Calculated properties

When ordered CuAlSe0.5S1.5 in C2 (under uniaxial strain of +2% in the [010] direction) is calculated with DFT (PBEsol), the volume is 18.9 Å³ per atom.
When ordered LaAlSe0.5S1.5 in Pm is calculated with HISS, the volume is 22.2 Å³ per atom.
We ran DFT (PBEsol) on ordered In1.5Al0.5Se3 in R3 ((0001) in-plane biaxial strain of -1.5%) and found that its volume is 23.7 Å³ per atom.
Experimentally, CaAg2 (Imma) has a volume of 23.05 Å³/atom (diffraction). We ran DFT-LDA on CaAg2 in C2/m and found that its volume is 21.3 Å³ per atom.
We ran r2SCAN+rVV10 on Al3CuNi2 in Cmmm and found that its volume is 12.0 Å³ per atom.
When ordered Hf0.5Zr0.5GeO4 in I-4m2 ((100) in-plane biaxial strain of +0.8%) is calculated with DFT (PBEsol), the volume is 11.8 Å³ per atom.
When CeAg2In (Fm-3m) is measured, the volume is 22.45 Å³/atom (diffraction). When CeAg2In in Fm-3m is calculated with r2SCAN meta-GGA, the volume is 22.7 Å³ per atom.
When MgCd4Se4S in P1 is calculated with HSE06 hybrid DFT, the volume is 27.7 Å³ per atom.
When ordered Zn0.25Hg0.75Te in R3m is calculated with optPBE-vdW, the volume is 35.5 Å³ per atom.
When ordered Mg0.4Zn0.6S0.2Te0.8 in R3m ((11-20) in-plane biaxial strain of +1.5%) is calculated with DFT (PBEsol), the volume is 28.3 Å³ per atom.
We ran PET-OMAD-S (machine-learned potential) on TaZnAl2 in P4/mmm and found that its volume is 15.1 Å³ per atom.
We ran PET-OMAD-S (machine-learned potential) on ordered PtSi0.75Ge0.25 in Pm and found that its volume is 15.2 Å³ per atom.
We ran optB88-vdW on B2 AlPt in Pm-3m and found that its volume is 14.8 Å³ per atom.
We ran PET-OMat-S (machine-learned potential) on PdSrAs in P6_3/mmc and found that its volume is 24.3 Å³ per atom.
We ran vdW-DF2 on HfMo2O8 in P-3m1 and found that its volume is 17.2 Å³ per atom.
When Pd4Cu in I4/mmm is calculated with EAM (force field), the volume is 14.2 Å³ per atom.